* Ag2HgSnSe4 (I-42m): PBEsol volume 27.3 Å³/atom; vs experiment: Ag2HgSnSe4 (Pmn21): volume 27.13 Å³/atom (diffraction)
* Nb3V2Cr (Cmmm): PET-MAD-S 1.6 (machine-learned potential) volume 15.5 Å³/atom
* Nb2W5 (R-3m), +1% biaxial strain in the (0001) plane: r2SCAN+SOC volume 16.6 Å³/atom
* ordered Mg0.75Hg0.25O (C2/m): LDA volume 10.6 Å³/atom
* NbW2RuC4 (Cmm2): r2SCAN+SOC volume 10.5 Å³/atom
* MgTiIrGa (F-43m): vdW-DF3-opt1 volume 14.8 Å³/atom
* Ca3GeO (Imma), +2.25% biaxial strain in the (001) plane: HSE06 volume 21.8 Å³/atom; vs experiment: unstrained Ca3GeO (Pm-3m): volume 21.14 Å³/atom (diffraction)
* CdHgTe2 (I-42d): PET-OMAD-S (machine-learned potential) volume 34.4 Å³/atom